formula & space group & system & functional & remark & result & measured \\
\hline
Sc3Ti2N4 & C2/m & (101) surface & r2SCAN & - & work function 2.71 eV & - \\
luzonite-type In3GaAs4 & P-43m & - & r2SCAN+rVV10, without spin-orbit coupling, averaged at 300 K, over all directions & - & mean hole mass 0.45 mₑ & - \\
face-centered cubic yttrium & - & - & r2SCAN & - & root-mean-square Fermi velocity 3.63 10⁵ m/s; plasma frequency along a 4.14 eV; plasma frequency along b 4.14 eV; plasma frequency along c 4.14 eV & - \\
Ho2Mn2O7 & Fd-3m & - & r2SCAN+U & - & shear modulus 124 GPa; Young's modulus 312 GPa & - \\
ScZr$_2$In & P4/mmm, No. 123 & - & r2SCAN+rVV10 & - & bulk modulus 87 GPa & - \\
Ti$_2$Si$_2$O$_7$ & C2/m, No. 12 & - & r2SCAN+DMFT at 600 K with no U on the anions & - & photon energy at which an insulator's absorption reaches 5 per μm by DMFT 5.5 eV; solar absorptance of an insulator's 200 nm film by DMFT 13 %; absorption coefficient at 633 nm by DMFT 1.1 per μm; reflectance at 633 nm by DMFT 9 % & - \\
AlAsO$_3$ (aluminum arsenite) & R$\bar{3}$, No. 148 & - & r2SCAN+rVV10, without spin-orbit coupling, at 300 K & - & density-of-states mass of the electrons 5.14 mₑ; density-of-states mass of the holes 1.24 mₑ & - \\
MgMnTi$_2$O$_6$ & R3, No. 146 & - & Boltzmann equation in the hybrid HSE06 & without scattering by spins & ratio of the best direction's lattice thermal conductivity to the worst's at 300 K by the Boltzmann equation in HSE06 1.12; lattice thermal conductivity in its worst direction at 300 K by the Boltzmann equation in HSE06 6.73 W/(m K); mean lattice thermal conductivity in HSE06 at 300 K 7.27 W/(m K) & - \\
BiTeSe$_4$ & P2/m, No. 10 & - & the Boltzmann equation for a metal (on r2SCAN's electron-phonon coupling, with PBEsol's spin-orbit correction) & - & mean free path of electrons at 300 K in r2SCAN, with any correction for spin-orbit coupling 2.5 nm; phonon-limited resistivity at 300 K in r2SCAN, with any correction for spin-orbit coupling 133.41 μΩ cm; resistivity at 300 K of a square wire 8 nm wide in r2SCAN, with any correction for spin-orbit coupling 156.2 μΩ cm; Drude lifetime of the electrons at 300 K in r2SCAN, with any correction for spin-orbit coupling 5.7 fs; ratio of the highest to the lowest resistivity by direction 1.17; phonon-limited resistivity at 300 K along the best direction 122.21 μΩ cm & - \\
Hf2Ni2P3 & C2/m & - & r2SCAN & - & ratio of the second-greatest to the greatest of the three principal plasma energies 0.99; share of sunlight that a flat surface absorbs 47 %; transmittance of daylight through a film 10 nm thick 29 %; plasmonic quality −ε1/ε2 at 633 nm 0.00; reflectance at 633 nm 48 %; contrast of the reflectance between polarisations at 633 nm 5 points & - \\
In$_6$TeO$_{12}$ & R$\bar{3}$, No. 148 & - & r2SCAN & - & lattice thermal conductivity along a at 300 K by the Boltzmann equation in r2SCAN 4.74 W/(m K); lattice thermal conductivity along b at 300 K by the Boltzmann equation in r2SCAN 4.74 W/(m K); lattice thermal conductivity along c at 300 K by the Boltzmann equation in r2SCAN 6.22 W/(m K); free path beyond which half of the heat is carried at 300 K by the Boltzmann equation in r2SCAN 75.7 nm; mean lattice thermal conductivity with one isotope of each element at 300 K by the Boltzmann equation in r2SCAN 5.24 W/(m K); share of the heat-carrying phonons' scattering that is by four-phonon collisions at 300 K by the Boltzmann equation in r2SCAN 12.0 % & - \\
Han purple (BaCuSi$_2$O$_6$) & I4/mmm, No. 139 & - & r2SCAN & - & formation energy -2.69 eV per atom & - \\
La$_3$Pt$_2$ & R$\bar{3}$, No. 148 & - & r2SCAN & - & density 9.59 g/cm³; energy above competing phases 11 meV/atom; cohesive energy 5.68 eV/atom; states at Fermi level 0.89 per eV per atom & - \\
MgTe (magnesium telluride) & Fm$\bar{3}$m, No. 225 & - & r2SCAN & - & volume 26.3 Å³ per atom & MgTe (P63mc): volume = 32.42 Å³/atom (diffraction) \\
Bi$_2$SeS$_2$ & R$\bar{3}$m, No. 166 & - & r2SCAN+D4 & - & shear modulus 19 GPa; Young's modulus 48 GPa & - \\
SrAl$_2$Si$_2$ & P$\bar{3}$m1, No. 164 & - & r2SCAN & - & density 2.90 g/cm³; energy above competing phases -63 meV/atom; cohesive energy 4.02 eV/atom; states at Fermi level 0.08 per eV per atom & - \\